First-principles data

Cd2STe (No. 156), +3% biaxial strain in the (0001) plane by PET-OMat-S (machine-learned potential) => lowest zone-center optical phonon frequency (negative if imaginary) 34.66 cm^-1
α-Ga2O3 (No. 167), +1.6% biaxial strain in the (0001) plane, other dimensions held by HSE06@PBE => calculated E_gap 3.98 eV; vs experiment: unstrained Ga2O3 (α, corundum, R-3c): band gap 5.1 eV
CuPt-ordered AlAs2Ga (No. 160), +1.5% uniaxial strain along [0001] by GGA-PBE => directionally averaged hole effective mass (harmonic mean) 0.113 m_e, elastic strain energy 1.973 meV/atom, σ (uniaxial, tension positive) 1.795 GPa
Ge2W (No. 139), -0.75% uniaxial strain along [001] by GGA-PBEsol => unit-cell edge length a 3.311 Å, c-axis lattice parameter 8.134 Å, density 12.26 g/cc, average nearest-neighbor distance ⟨dNN⟩ 2.666 Å, shortest W–neighbor distance in the first coordination shell 2.691 Å, distance from W to its farthest first-shell neighbor 2.740 Å; vs experiment: Ge2W (β, MoSi2 type, I4/mmm): a = 3.32, c = 8.192 Å (synthesised at high pressure); unstrained Ge2W (MoSi2 type, I4/mmm): density 12.1 g/cm³ (X-ray density, Ge-rich limit of homogeneity range, X-ray powder diffraction)
4H-Ge (P63/mmc), +0.75% biaxial strain in the (10-10) plane by GFN1-xTB (tight binding) (remark: without LO-TO splitting) => top zone-centre optical mode 226 cm^-1; vs experiment: unstrained Ge (diamond cubic, Fd-3m): highest zone-centre phonon 300.5 cm⁻¹ (300 K, micro-Raman spectroscopy)
GeSi3TaZr3 (No. 6) by GGA-PBEsol (remark: doubtful: the cells may differ in a second way, such as a distortion that only some of them made, so their differences needn't come from the stated change) => electronic DOS in a window of about ±0.2 eV centered on the Fermi energy 0.397 states/eV per atom
RuSi4Ti (No. 166), on the lattice of RuCoSi4 by GGA-PBE => electronic DOS in a window of about ±0.2 eV centered on the Fermi energy 0.509 states/eV per atom
tetragonal CsO2, +2% biaxial strain in the (001) plane, other dimensions held by r²SCAN => lowest zone-center optical phonon frequency (negative if imaginary) 115.2 cm^-1
BaB6 (Pm-3m) by SevenNet-l3i5 (machine-learned potential) (remark: without LO-TO splitting) => top zone-centre optical mode 1089 cm^-1
GeNi6Si (No. 123), +2% biaxial strain in the (001) plane by GGA-PBEsol => elastic strain energy 7.694 meV/atom, mean in-plane stress σ∥ (positive = tensile) 5.641 GPa
Al5As4Sb (No. 160), +0.8% uniaxial strain along [0001] by GGA-PBEsol => mean strain normal to the load axis -0.171 %
Mo3Te8W (No. 187), +1% uniaxial strain along [1-100] by rVV10 => unit-cell edge length a 3.623 Å, c-axis lattice parameter 28.40 Å, density 7.723 g/cc, average nearest-neighbor distance ⟨dNN⟩ 2.766 Å, shortest Te–neighbor distance in the first coordination shell 2.765 Å, distance from Te to its farthest first-shell neighbor 2.776 Å
zinc-blende SiGe (F-43m) by GGA-PBE => volume 22.5 Å³ per atom
C2CoN2S2, nanosheet by r²SCAN => magnetization M 0.43 μB per atom
O3Pb2Sn (No. 11), -3.6% uniaxial strain along [100] by LDA => calculated E_gap 0.15 eV
GeO8Si2Sn (No. 6), +2.4% uniaxial strain along [001] by MACE-MPA-0 (machine-learned potential) => volume 9.6 Å³ per atom
Ca3HfO9Zr2 (No. 65) by LDA => calculated E_gap 3.35 eV
AsIn6P4Sb (No. 8) by GGA-PBE => volume 28.5 Å³ per atom
Hf4O7S (No. 1), +2% uniaxial strain along [010] by HSE06@PBE => calculated direct band gap 4.771 eV
CoFeNi (No. 107), at 4 GPa by MEAM (force field) => volume 11.1 Å³ per atom
Cu3Au-type MnZn3 by GGA-PBE (remark: not the ground state) => lowest zone-center optical phonon frequency (negative if imaginary) 139.5 cm^-1
O8TiV2Zr (No. 8) by HSE06 => magnetization M 0.17 μB per atom
AuMnSb (P4/nmm) by MACE-MPA-0 (machine-learned potential) => E_f 0.04 eV per atom
Al5As4P (No. 82), -3% biaxial strain in the (001) plane by GGA-PBEsol => calculated direct band gap 1.427 eV